At the MACE-MPA-0 (machine-learned potential) level, Sc3GaBAlN6 (space group Cm) shows a formation energy of -1.18 eV/atom.
According to DFT-PBE, the (100) facet of t-hafnium oxide (3.6 Å film) has a calculated direct gap E_g,dir of 4.001 eV. When bulk HfO2 (monoclinic, P21/c) is measured, the smallest direct gap is 5.61 eV (powder, 300 K, diffuse reflectance).
According to DFT-PBEsol, the (100) surface of WIrO4 (space group Cmmm) (6.5 Å film) has a surface energy γ of 1.61 J/m^2.
According to DFT-PBE, a neutral P vacancy (next to 6 Ag and 3 Ca) in Ca3Ag3AsP2 (space group P3) (27-atom cell) has a calculated occupied-unoccupied gap of 0.000 eV.